First-principles data

Q: What does r2SCAN+rVV10 give for Mo3Bi (Pm-3n)?
A: The theoretical Eg is 0.00 eV.

Task: estimate the LAK result for Ba4SiP4 (P-421c).
Answer: density ρ 3.92 g/cc and energy relative to competing phases 195 meV/atom

Q: What does r2SCAN+U give for Cu3MgO4 (Pmm2)?
A: The density ρ is 5.83 g/cc and the energy relative to competing phases is 39 meV/atom.

Q: What does DFT-r2SCAN give for W3SiN5 (P-3)?
A: The density ρ is 11.13 g/cc, the energy relative to competing phases is 18 meV/atom, the crystal binding energy relative to isolated atoms is 6.56 eV atom⁻¹ and the density of states at the Fermi level is 0.04 per eV per atom.

Q: What does r2SCAN+U give for CuO (P42/mmc)?
A: The volume per atom is 10.8 A^3/atom.
As measured, CuO (C2/c) has a volume of 10.11 Å³/atom (diffraction).

Q: What does DFT-r2SCAN give for GeO2 (Pa-3)?
A: The incompressibility is 281 GPa.
In the lab, GeO2 (amorphous) shows a bulk modulus of 23.9 GPa.

Q: What does DFT-r2SCAN give for CrRuAl3 (P4mm)?
A: The volume per atom is 14.1 A^3/atom.

Task: estimate the DFT-r2SCAN result for hafnium nitride (R-3m) (along: 0 0 1).
Answer: ideal tensile strength in the [001] direction 70.6 GPa and critical strain at the ideal tensile strength 28 %

Task: estimate the r2SCAN+U result for FeIn2Al2O6N (P63mc).
Answer: density ρ 5.62 g/cc and energy relative to competing phases 71 meV/atom

Task: estimate the DFT-r2SCAN result for Y6FeNi (P21/m).
Answer: E_form -0.04 eV atom⁻¹

Task: estimate the r2SCAN+rVV10 result for Cu3AlP2 (R3m).
Answer: net magnetization 0.00 μB per atom

Q: What does DFT-r2SCAN give for V3Mn2Fe (P-3m1)?
A: The net magnetization is 0.20 μB per atom.

Q: What does DFT-r2SCAN give for LiCuMn3Se4 (P3m1)?
A: The incompressibility is 44 GPa.

Task: estimate the HSEsol result for Na4HgS3 (Amm2).
Answer: theoretical smallest direct gap 3.35 eV, density ρ 3.05 g/cc and energy relative to competing phases 61 meV/atom

Q: What does DFT-r2SCAN give for W2MnB2 (Cmmm)?
A: The theoretical Eg is 0.00 eV.

Q: What does DFT-r2SCAN give for ScW (Fd-3m)?
A: The volume per atom is 18.2 A^3/atom.